DFT results

[HSE] Nb₂MoRu₄Rh (P4/mmm, tetragonal): electronic density of states near the Fermi level (within about 0.2 eV) = 0.752 states/eV per atom
[r²SCAN] Mo₃WO₁₂ (Cm, monoclinic), at 4 GPa (remark: without LO-TO splitting): top zone-centre optical mode = 1052 cm⁻¹
[vdW-DF3-opt1] Sr₂CdI₆ (C2/m, monoclinic): ΔEf = -1.7 eV per atom
[r²SCAN] Sr₂WCO₆ (P-1, triclinic): compression modulus = 136 GPa
[HSE] V₃Mo₂Rh (P4/mmm, tetragonal) (remark: doubtful: it includes the strain energy of another functional's geometry): ΔEf = -0.3 eV per atom
[PET-OMat-S (machine-learned potential)] Rb₂K₂CdBi₂ (R-3m, rhombohedral): second-order elastic constant C44 = 3.74 GPa, isotropic Poisson ratio (VRH) = 0.262, polycrystalline longitudinal sound velocity = 2.179 km/s, transverse elastic wave velocity in the polycrystal = 1.238 km/s, elastic Debye temperature θD = 110.4 K
[LDA] Sc₆InBi₂S₃ (C2/m, monoclinic), on the lattice of Sc6InGa2S3: electronic density of states near the Fermi level (within about 0.4 eV) = 0.594 states/eV per atom
[GGA-PBEsol] NaGaSe₂ (I-42d, tetragonal): orientationally averaged electronic relative permittivity εr,∞ = 5.635, direction-averaged n(0) = 2.374, birefringence Δn (ne − no) = 0.011
[PET-OMAD-S (machine-learned potential)] HfTaN (Cmmm, orthorhombic): minimum optical phonon frequency ω_min at the Γ point (imaginary modes negative) = 46.07 cm⁻¹
[HSE] FeSb₂ (I4/mcm, tetragonal), on the lattice of FeBi2: electronic density of states near the Fermi level (within about 0.2 eV) = 0.387 states/eV per atom, spin polarization near the Fermi level = 16.19 %, largest atomic spin magnetic moment = 3.427 μB
[PET-OMat-S (machine-learned potential)] Ca3Sn2PbTe6 (C2/m): ΔEf = -1.0 eV per atom
[HSE] NbPt3 (Pm-3m), +1% biaxial strain in the (001) plane: electronic density of states near the Fermi level (within about 0.2 eV) = 1.074 states/eV per atom, Fermi-surface average of vF = 2.849 10⁵ m/s, E(ε) − E(0) = 1.873 meV atom⁻¹, average in-plane normal stress (+ tensile, − compressive) = 2.499 GPa
[GGA-PBEsol] Ca3SSe2 (Immm) (remark: doubtful): conduction-band effective mass = 0.38 m_0
[GGA-PBEsol] Ga₂BP₃ (P3m1, trigonal): transverse elastic wave velocity in the polycrystal = 4.087 km/s, elastic Debye temperature θD = 522.7 K
[ωB97X] α-SnS: calculated bandgap = 5.4 eV [experiment: band gap = 1.06 eV (single crystal, XPS and inverse photoemission)]
[HSE] Na₃MnH₆ (R-3, rhombohedral), -2.4% biaxial strain in the (11-20) plane: calculated bandgap = 2.4 eV
[HISS+SOC] InGa₂PAs₂ (P3m1, trigonal): calculated bandgap = 1.1 eV
[r2SCAN+rVV10] YPt₄In (F-43m, cubic): electronic density of states near the Fermi level (within about 0.2 eV) = 0.538 states/eV per atom
[GGA-PBEsol] Tl2HSBr (P21/m), +1% uniaxial strain along [100] (remark: without LO-TO splitting): top zone-centre optical mode = 2480 cm⁻¹
[rVV10] CuSeO₃ (P-1, triclinic), at 4 GPa (remark: not the ground state; without LO-TO splitting): top zone-centre optical mode = 733 cm⁻¹
[CHGNet 0.3.0+D3(BJ) (machine-learned potential)] γ-CsPbI3 (Pnma), -1.6% uniaxial strain along [100]: cell volume per atom = 44 Å³/atom [experiment: unstrained CsPbI3 (Pnma): volume = 47.46 Å³/atom (295 K, diffraction)]
[r²SCAN] NbRe₃ (P4₂/mmc, tetragonal): ρ_calc = 17.42 g/cc, average nearest-neighbor distance = 2.559 angstrom, lattice parameter along the a axis = 5.028 angstrom, c = 4.914 angstrom, average first-shell bond length around the Re site = 2.865 angstrom
[GGA-PBEsol] AuAlS₂ (P4₂/m, tetragonal) (remark: without LO-TO splitting): top zone-centre optical mode = 495 cm⁻¹
[HSE] MoAs₂ (C2/m, monoclinic), started as C2/m (remark: doubtful: it includes the strain energy of another functional's geometry): ΔEf = -0.3 eV per atom